Calculated properties

[HSE] Na2Ga2OSe3 (C2): calculated smallest direct gap = 2.976 eV
[r²SCAN] platinum(II) sulfate (I-4): calculated smallest direct gap = 2.159 eV
[GW (G0W0 from HSE06)] Zr3S4Se2 (P3m1): calculated smallest direct gap = 2.254 eV
[DD-r2SCANH] CsKNaSb (P-3m1), uniaxial strain ∥ [11-20]: -1.5%: calculated smallest direct gap = 1.405 eV
[r2SCAN+D3(BJ)] YHBrI (P63mc), ε = +2% along [0001], all other strain components zero: calculated smallest direct gap = 3.707 eV
[mBJ] CsRbAu2O4 (Amm2): calculated smallest direct gap = 3.011 eV
[HSE] In3AlSb4 (I-42m): calculated smallest direct gap = 0.768 eV
[r2SCAN+D3(BJ)] Cu2SiS3 (Cmc21): calculated smallest direct gap = 1.758 eV [experimental value: Cu2SiS3 (Cc): band gap 2.56 eV (powder)]
[HSE] AlB2N3 (Cm), pressure: 8 GPa: calculated smallest direct gap = 4.585 eV
[DD-PBE0] ZnGa2SeSTe2 (P1), -3% biaxial strain parallel to (100), zero out-of-plane strain: calculated smallest direct gap = 2.155 eV
[r²SCAN] LiSrSb (P4/nmm), at the lattice parameters of LiBaSb: calculated smallest direct gap = 1.253 eV
[HSE] CaMg2CdO4 (Cmmm), +3% biaxial strain parallel to (001), zero out-of-plane strain: calculated smallest direct gap = 4.037 eV